Calculated properties

Formula; Space group; System; Functional; Remark; Result; experimental value
Sc2PCl3; P4/mmm; -; DFT (PBEsol); -; "cell parameter a 5.161 Å; cell length c 4.944 Å"; -
w-boron nitride (10-10) surface; P6₃mc, #186; 8.8 Å thin film; HSE06@PBE; -; calculated band gap E_g 5.2 eV; bulk BN (hexagonal, P63/mmc): band gap 6.4 eV (approximate)
RhPt2; P-3m1; neutral Pt vacancy, under +1.5% of biaxial strain in the (0001) plane ({111} on the underlying cubic axes), 27-atom cell, Rh-rich; DFT (PBEsol); doubtful: it includes the strain energy of another functional's geometry; formation energy 1.7 eV; -
NaCl-type barium telluride (110) surface; -; 12.3 Å thin film; DFT (PBEsol); -; IP 3.8 eV; BaTe (cubic, Fm-3m): ionisation energy 4.8 eV (298 K, photoelectric threshold)
NbPO5; P4/nmm; -; MACE-MPA-0 (machine-learned potential); -; volume per atom 13 A^3/atom; NbPO5 (P4/n): volume 11.97 Å³/atom (298 K, diffraction)
PtPdGe2; Pmn21; (010) surface, 11.4 Å film; DFT-LDA; -; electronic density of states near the Fermi level (within about 0.2 eV) 0.324 states/eV per atom; -
GeBi₂Te₄; R3m, #160; 2D sheet, 2-layer slab; rev-vdW-DF2; doubtful; workfunction 4.5 eV; -
Sc₂SeTe₂; R-3m, #166; 2D sheet, 1-layer; rev-vdW-DF2; -; IP 5.4 eV; -
InAlO3; R3m; neutral Al interstitial, 35-atom cell, from the pure elements; PBE+D3(BJ); doubtful: it includes the strain energy of another functional's geometry; formation energy 2.6 eV; -
tetragonal WO3; P4/ncc; (100) surface, 5.3 Å film; DFT (PBE); -; IP 8.4 eV; -
rutile (titanium dioxide); -; (110) surface, 12.9 Å thin film; DFT (PBEsol); -; IP 7.2 eV; ionisation energy 8.2 eV ((110) face)
Nb₂YLaO₈; C2, #5; -; DFT (PBEsol); -; formation energy from the elements -3.2 eV per atom; -
GeSi₂N₄; Pm, #6; bismuth incorporated on the germanium sublattice (Bi_Ge) (site 2 of 2), 12.5% Bi doping; DFT-LDA; -; "net spin magnetic moment per cell 1 μ_B; maximum site-projected spin moment 0.170 μ_B"; -
TiSi2; -; (001) film, about 9 Å thick, with Zr for the outermost Ti; DFT (PBEsol); -; workfunction 3.5 eV; -
Sn₂CdCaO₆; R3, #146; -; PBEsol+D3; -; volume per atom 13 A^3/atom; -
rutile ruthenium dioxide (100) surface; -; 11.2 Å thin film; DFT (PBEsol); -; electronic density of states near the Fermi level (within about 0.2 eV) 0.585 states/eV per atom; -
ZrHf₃S₃Se₅; P3m1, #156; scandium incorporated on the hafnium sublattice (Sc_Hf) (site 3 of 3), site fraction 1/9; DFT-LDA; -; calculated highest occupied to lowest unoccupied eigenvalue gap 0.000 eV; -
ReMo₂NbS₈; Pm, #6; -; PBE+D3(BJ); -; average interlayer distance d 5.996 Å; -
ordered TiGe₀.₂₅Si₁.₇₅; C2, #5; gallium incorporated on the silicon sublattice (Ga_Si) (site 1 of 5), 4.76% Ga doping; DFT (PBE); -; "cell parameter a 4.853 Å; b 8.328 Å; cell length c 8.620 Å; mean dopant-site bond length (CN = 10) 2.725 Å; volume change per atom 0.804 %"; -
ordered Ge₀.₅Si₀.₅O₂ (100) surface; P-42₁m, #113; 4.3 Å thin film; DFT (PBEsol); -; calculated band gap E_g 3.2 eV; -
α-platinum dioxide; P-3m1, #164; 2D sheet, 4-layer slab; rev-vdW-DF2; -; CBM depth below vacuum 5.9 eV; -
BiSbSe2Te; R-3m; -; SevenNet-0+D3(BJ) (machine-learned potential); -; "Hill-averaged shear modulus G_H 13.81 GPa; aggregate Young's modulus Y (VRH) 37.43 GPa; single-crystal elastic constant C11 67.92 GPa; single-crystal elastic constant C12 34.41 GPa; single-crystal elastic constant C13 33.34 GPa; single-crystal elastic constant C33 52.57 GPa"; -
WNbSi₄ (100) surface; Cmmm, #65; 4.6 Å thin film; DFT (PBEsol); -; workfunction 4.4 eV; -
Ni₂CoSi₆; P-3m1, #164; neutral vacancy on the nickel sublattice (V_Ni), 36 atoms per supercell; DFT-LDA; -; electronic density of states near the Fermi level (within about 0.4 eV) 0.257 states/eV per atom; -
orthorhombic NiTiSi (001) surface; Pnma, #62; 3.5 Å thin film; DFT (r2SCAN); -; workfunction 3.8 eV; -
Ga₂InAsSb₂ (11-20) surface; P3m1, #156; 8.8 Å thin film; PBEsol+D3(BJ); -; CBM depth below vacuum 4.0 eV; -
ScAg; -; (110) film, about 10 Å thick, with Li for the outermost Sc; DFT (PBEsol); -; workfunction 3.4 eV; -
Mn₂Nb₄TiHfP₄; Pm, #6; -; r²SCAN+rVV10; doubtful: it includes the strain energy of another functional's geometry; mixing energy relative to HfNb₂MnP₂ and TiNb₂MnP₂ in the Pmn21 structure 1.995 meV atom⁻¹; -
MgSiO₃ (magnesium metasilicate); C2/m, #12; (100) surface, 20.8 Å thin film; DFT (PBE); -; "average distance from each atom to its closest neighbor 1.786 Å; slab thickness between the outermost nuclei 19.73 Å; minimum distance between any two atoms 1.629 Å"; -
ordered Hf₀.₅Ti₀.₅Si₂; Amm2, #38; -; DFT (PBEsol); -; volume per atom 15 A^3/atom; -
Sn₂CuAu (10-10) surface; P-3m1, #164; 11.0 Å thin film; DFT (PBEsol); -; workfunction 4.4 eV; -
GaAlNAs; R3m; Te substituting for As, 1 in 7; DFT-LDA; -; electronic density of states near the Fermi level (within about 0.4 eV) 0.138 states/eV per atom; -